Q: What does HSE03 give for 1T-hafnium(IV) sulfide in P-3m1, trigonal?
A: The calculated bandgap is 1.41 eV.
In experiments on it, the band gap is 2.06 eV (20 K, transmittance and thermoreflectance).

Q: What does r2SCAN give for ordered In0.75Al0.125Ga0.125S in Amm2, orthorhombic?
A: The d_max from Ga to its first coordination shell is 2.300 Å.

Task: estimate the PBE result for ZB gallium monoarsenide.
Answer: incompressibility 62 GPa
Experiment gives it a bulk modulus of 75.5 GPa (zincblende, 300 K).

Q: What does PBE+D3(BJ) give for AlVAs2I2 in Amm2 (+1.5% uniaxial strain along [100])?
A: The calculated bandgap is 0.00 eV.

Q: What does PBE give for GaB2N2As in P3m1, trigonal (fixed GaB2N2P cell)?
A: The calculated bandgap is 0.00 eV.

Task: estimate the r2SCAN result for SrGaGeH in P3m1, trigonal.
Answer: volume per atom 19.3 Å³ per atom

Q: What does PBEsol give for Cr6CdGe in Pm-3, cubic (-1.6% biaxial strain parallel to (001))?
A: The density of electronic states g(E) within roughly 0.2 eV on either side of the Fermi level is 0.685 states/eV per atom, the total energy per atom referenced to zero strain is 9.032 meV atom⁻¹ and the mean in-plane stress (negative in compression) is -7.414 GPa.

Q: What does GFN1-xTB (tight binding) give for ordered W0.5Mo0.5S1.5Se0.5 in P3m1, trigonal (remark: doubtful: it relaxed to a cell whose proportions differ from the given one's by over 8%)?
A: The electron band mass is 1.02 mₑ.

Task: estimate the PBEsol result for Ba2LaNbO6 in C2/m, monoclinic (-2.4% biaxial strain parallel to (001)).
Answer: volume per atom 15.5 Å³ per atom
Experiment gives unstrained Ba2LaNbO6 (C2/m) a volume of 15.61 Å³/atom (300 K, diffraction).

Q: What does MACE-MPA-0 (machine-learned potential) give for HfNbN2 in P3m1, trigonal (remark: doubtful: it relaxed to a cell whose proportions differ from the given one's by over 8%)?
A: The single-crystal elastic constant C44 is 42.88 GPa, the Poisson's ratio from the Hill-averaged bulk and shear moduli is 0.410, the polycrystalline longitudinal sound velocity is 5.302 km/s, the isotropic aggregate VS is 2.066 km/s and the θD from the mean sound velocity is 291.2 K.

Task: estimate the SevenNet-l3i5 (machine-learned potential) result for YBiIn2O6 in P-3m1, trigonal.
Answer: ΔEf -1.95 eV/atom

Q: What does PBE give for wurtzite cadmium(II) sulfide?
A: The electron band mass is 0.12 mₑ.
As measured, it has an electron mass of 0.2 m_e (300 K).